1. rocksalt SrS, at 3 gigapascals: DFT-r2SCAN lattice constant a 5.944 Å, density 3.785 g/cm³, mean distance to the nearest neighbour 2.972 Å, shortest distance from Sr to its first shell of neighbours 2.972 Å, longest distance from Sr to its first shell of neighbours 2.972 Å, change in volume -4.995 % [lab value: SrS (cubic, Fm-3m) at ambient pressure: a = 6.02 Å, density = 3.7 g/cm³ (288 K)]
2. trigonal Hf$_{2}$Se$_{3}$Te (P3m1), ordered P3m1 structure with 25% unlike-atom pairs: PBE+D3(BJ) lattice constant a 3.744 Å, lattice constant c 12.49 Å, density 7.902 g/cm³, mean distance to the nearest neighbour 2.698 Å
3. tetragonal SnHfSr$_{2}$O$_{6}$ (P4/mmm), at 2 gigapascals: DFT-PBEsol lattice constant a 4.080 Å, lattice constant c 8.099 Å, density 7.000 g/cm³, mean distance to the nearest neighbour 2.193 Å, shortest distance from Hf to its first shell of neighbours 2.040 Å, longest distance from Hf to its first shell of neighbours 2.044 Å
4. rhombohedral ScB$_{5}$N$_{6}$ (R32), at 0.5 gigapascals: PBE+D3(BJ) lattice constant a 4.622 Å, lattice constant c 18.19 Å, density 2.710 g/cm³, mean distance to the nearest neighbour 1.507 Å, shortest distance from N to its first shell of neighbours 1.382 Å, longest distance from N to its first shell of neighbours 1.542 Å
5. monoclinic TiLi$_{2}$O$_{3}$ (C2/c), -1.6% isotropic strain within the (001) plane: DFT-PBE lattice constant a 5.141 Å, lattice constant b 8.496 Å, lattice constant c 5.092 Å, density 3.526 g/cm³, mean distance to the nearest neighbour 1.990 Å, shortest distance from O to its first shell of neighbours 1.965 Å [lab value: unstrained TiLi2O3 (β, C2/c): density = 3.413 g/cm³ (ceramic, biphasic sample, nominal 20 mol% TiLi2O3 in Li4SiO4, XRD Rietveld refinement)]
6. rock-salt SrTe (Fm-3m): DFT-r2SCAN lattice constant a 6.712 Å, density 4.728 g/cm³, mean distance to the nearest neighbour 3.356 Å [lab value: a = 6.65 Å (rock salt), density = 4.83 g/cm³ (rock-salt)]
7. rhombohedral Sn$_{2}$GeSi (R3m): DFT (LDA) lattice constant a 4.211 Å, lattice constant c 21.14 Å, density 5.189 g/cm³, mean distance to the nearest neighbour 2.556 Å
8. NbReS2Se2 (P-6m2), at 6 GPa: PBE+D3(BJ) lattice constant a 3.235 Å, lattice constant c 11.50 Å, density 7.987 g/cm³, mean distance to the nearest neighbour 2.467 Å, mean distance from the Nb site to its 6 nearest neighbours 2.548 Å
9. hexagonal MoNbN$_{2}$ (P$\bar{6}$m2), -2% isotropic strain within the (0001) plane: DFT-PBEsol lattice constant a 2.873 Å, lattice constant c 5.527 Å, density 9.113 g/cm³, mean distance to the nearest neighbour 2.149 Å, shortest distance from Mo to its first shell of neighbours 2.140 Å, longest distance from Mo to its first shell of neighbours 2.140 Å
10. ZnSe2O5 (Pbcn): DFT-PBEsol lattice constant a 6.805 Å, lattice constant b 10.44 Å, lattice constant c 6.014 Å, density 4.717 g/cm³, mean distance to the nearest neighbour 1.760 Å [lab value: a = 6.797, b = 10.412, c = 6.068 Å (X-ray diffraction, on the paper's own axes)]
11. trigonal Zn$_{8}$S$_{7}$Se (P3m1), at 15 gigapascals: DFT-PBEsol lattice constant a 3.633 Å, lattice constant c 23.82 Å, density 5.040 g/cm³, mean distance to the nearest neighbour 2.220 Å, shortest distance from Se to its first shell of neighbours 2.295 Å, longest distance from Se to its first shell of neighbours 2.316 Å
12. high quartz (SiO$_{2}$), at 6 gigapascals: DFT-PBE lattice constant a 5.041 Å, lattice constant c 5.566 Å, density 2.443 g/cm³, mean distance to the nearest neighbour 1.617 Å, shortest distance from Si to its first shell of neighbours 1.617 Å, longest distance from Si to its first shell of neighbours 1.617 Å [lab value: SiO2 (high-quartz, P6222) at ambient pressure: a = 5.038, c = 5.46 Å; SiO2 (β-quartz, P6222) at ambient pressure: density = 2.533 g/cm³]
13. KLaIrO4 (I4mm): DFT-PBEsol lattice constant a 3.905 Å, lattice constant c 12.51 Å, density 7.557 g/cm³, mean distance to the nearest neighbour 2.105 Å
14. TiHfS$_{6}$, two-dimensional crystal: DFT-PBEsol lattice constant a 3.469 Å, lattice constant b 4.979 Å, mean distance to the nearest neighbour 2.287 Å, height between the outermost atoms 5.730 Å
15. tetragonal Pd$_{2}$CaSi$_{2}$ (I4/mmm), at 6 gigapascals: DFT (LDA) lattice constant a 4.053 Å, lattice constant c 9.719 Å, density 6.430 g/cm³, mean distance to the nearest neighbour 2.498 Å, mean distance from the Pd site to its 4 nearest neighbours 2.396 Å [lab value: Pd2CaSi2 (I4/mmm) at ambient pressure: a = 4.22, c = 9.77 Å]
16. tetragonal Al$_{3}$Co$_{3}$Ti$_{2}$ (P$\bar{4}$m2), +0.75% isotropic strain within the (001) plane: DFT-PBE lattice constant a 3.721 Å, lattice constant c 7.747 Å, density 5.471 g/cm³, mean distance to the nearest neighbour 2.630 Å, shortest distance from Ti to its first shell of neighbours 2.626 Å, longest distance from Ti to its first shell of neighbours 2.746 Å